Simulation summary

Compound	Symmetry	Case	Theory	Atomic volume [A^3/atom]	expt.
Li3Lu2ScS6	P-31m	-	DFT-PBEsol	18	-
LiZrRhSn	F-43m	under biaxial strain of -0.75% in the (001) plane	DFT-PBEsol	16	-
Cu2Al2SSe3	C2	-	rVV10+U	22	-
GaAl3P3Sb	Cm	-2% uniaxial strain along [010]	DFT-HSE06	22	-
MgRhCu2	I4/mmm	-	DFT (LDA)	13	-
InGa3AsSb3	P3m1	-	DFT-r2SCAN	29	-
Cs4BeSb2	R-3m	-	DFT (LDA)	45	-
InPS2Se2	C2	-	PET-OMAD-S+D3(BJ) (machine-learned potential)	24	-
chalcopyrite CdSiAs2	I-42d	-	DFT (LDA)	23	-
Mg2ZnO3	I4/mmm	at 16 gigapascals	SCAN+rVV10	9	-
Pd3In	Pm-3m	under biaxial strain of -1.5% in the (111) plane	DFT (LDA)	15	-
Pb3Sb2S4Te2	R-3m	-	optB88-vdW	29	-
Ti2MoC	C2/m	-	MACE-MPA-0 (machine-learned potential)	13	-
CaIrGaSi	R3m	-	optB88-vdW	20	-
TiCu2Ga	Fm-3m	-	r2SCAN-L	13	-
InAuSb2	P-4m2	-	DFT (LDA)	30	-
LiC2S2	C2/m	-	DFT-PBEsol	18	-
Tl2SiSe3	P-1	-	DFT-PBEsol	28	-
cubic double perovskite barium zinc tungstate	-	under biaxial strain of +1.2% in the (110) plane	DFT-r2SCAN	14	unstrained Ba2ZnWO6 (Fm-3m): volume = 13.37 Å³/atom (diffraction)
YScCu2Ga2	P-3m1	at 6 gigapascals	HSEsol	17	-
Sn2GeSi	P-6m2	-	r2SCAN+SOC	28	-
Ba3ZnN2O	P4/mmm	-	vdW-DF3-opt1	22	-
GaAlB3N5	R3m	at 20 GPa	DFT-r2SCAN	7	-
CaSnF6	Fm-3m	-	MS1	19	-